DFT-LDA run on AsS (#15) finished: volume per atom = 22 Å³ per atom; vs measured: volume = 25.08 Å³/atom (diffraction)
DFT (PBEsol) run on TiCoCl6 (#148), with the lattice vectors of MnTiCl6 finished: reflectance at 589 nm = 22.58 %, n at 589 nm = 2.488, extinction coefficient at 589 nm = 0.830, n at 193 nm = 1.728, extinction coefficient at 193 nm = 0.462
OFR2 run on Pt2Zr2Se5Te3 (#6) finished: electronic density of states near the Fermi level (within about 0.4 eV) = 0.248 states/eV per atom
PBEsol+U run on Be2Zn2STe3 (Pmm2) finished: harmonic mean of the directional hole effective masses = 0.298 mₑ, median energy of optical excitations = 5.067 eV